1. RbAgO (I4/mmm), ε_biax = -0.5% in the (100) plane: r2SCAN meta-GGA mean electron effective mass 0.56 m_e
2. WMoSe4 (P-6m2): DFT-LDA theoretical smallest direct gap 1.389 eV; vs expt.: WMoSe4 (alloy, P63/mmc): smallest direct gap 1.56 eV (optical absorption at room temperature)
3. ZnTe, ε_biax = +1.5% in the (110) plane: WC energy relative to the unstrained cell 3.667 meV/atom, mean in-plane stress, positive in tension 1.318 GPa
4. GeSi2O6 (C222), +1% uniaxial strain along [010]: DFT (PBEsol) (remark: doubtful) hole mass (harmonic mean over directions) 3.158 m_e
5. AgAuS (Fddd), -1.2% biaxial strain in the (001) plane: DFT (PBEsol) energy relative to the unstrained cell 0.399 meV/atom, mean in-plane stress, positive in tension -0.226 GPa
6. TiHfC2 (P4/mmm): DFT (PBE) lowest optical phonon at the zone centre (negative if imaginary) 217.5 cm⁻¹
7. ZnSnO2 (P4mm): PBE+D3(BJ) (remark: doubtful: the cell is unstable against strain in DFT) elastic constant C11 90.80 GPa, elastic constant C12 84.12 GPa, elastic constant C13 9.74 GPa, elastic constant C33 20.45 GPa, elastic constant C44 -5.16 GPa
8. Sn2Ge3SSe4 (Cm): r2SCAN meta-GGA theoretical band gap 0.2 eV
9. ordered Hg0.5Zn0.5Cl2, two-dimensional crystal: DFT-LDA ionization energy 7.4 eV
10. Pt2Ni2GeSi3 (P4mm): DFT-LDA theoretical band gap 0.0 eV
11. TaNbC (P-3m1), ε_biax = +0.75% in the (11-20) plane: DFT (PBE) energy relative to the unstrained cell 2.366 meV/atom, mean in-plane stress, positive in tension 3.495 GPa
12. BiSbSe3, two-dimensional crystal, in-plane strain: +2.4%, biaxial: DFT (PBE) (remark: doubtful) hole mass (harmonic mean over directions) 0.969 m_e
13. trigonal Se (P3221): r2SCAN+D3(BJ) volume 27 Å³/atom; vs expt.: volume 27.10 Å³/atom (diffraction)
14. MgYGaSnN4 (Pm): r2SCAN meta-GGA bulk modulus 133 GPa
15. MoWO5 (I4mm): revPBE (remark: doubtful: it includes the strain energy of another functional's geometry) formation energy -1.9 eV/atom
16. Sn2SiC (R3m): DFT-LDA volume 19 Å³/atom
17. In2GaN2As (Imm2): DFT (PBE) (remark: doubtful: it includes the strain energy of another functional's geometry) formation energy 0.0 eV/atom
18. Tl4AgInH8 (Cmmm): DFT (PBE) lattice constant a 7.283 Å, lattice constant b 7.945 Å, lattice constant c 9.291 Å, density 6.476 g/cm³, mean distance to the nearest neighbour 2.066 Å
19. CoNi (P4/mmm), ε_biax = +1.5% in the (001) plane: DFT (PBEsol) strain normal to the (001) plane -1.722 %
20. FeSi-type MnSi, ε_biax = -1.5% in the (001) plane: vdW-DF-cx density of states within about 0.2 eV of the Fermi level 0.696 states/eV per atom, spin polarisation near the Fermi level -39.42 %, largest spin moment on one atom 0.956 μB; vs expt.: unstrained MnSi (B20, P213): ordered moment 0.4 μB (for Mn, approximate, low-temperature helical phase)
21. CoNiGeS4 (Cm), on the lattice of CoNiSnS4: DFT (PBEsol) density of states within about 0.2 eV of the Fermi level 0.469 states/eV per atom
22. WCS (C2/m): PET-MAD-S 1.6 (machine-learned potential) shear modulus (Hill average) 119.4 GPa, Young's modulus (Hill average) 304.2 GPa, Poisson's ratio (Hill average) 0.274, longitudinal speed of sound in a polycrystal 5.978 km/s, transverse speed of sound in a polycrystal 3.333 km/s, elastic Debye temperature 486.1 K
23. ordered Si0.5Ge0.5 (P-3m1), ε_biax = +2.4% in the (0001) plane, all other strains zero: PET-OMat-S (machine-learned potential) lowest optical phonon at the zone centre (negative if imaginary) 57.37 cm⁻¹
24. SrPbRu2O6 (I-42m): r2SCAN meta-GGA (remark: doubtful: it includes the strain energy of another functional's geometry) formation energy -1.6 eV/atom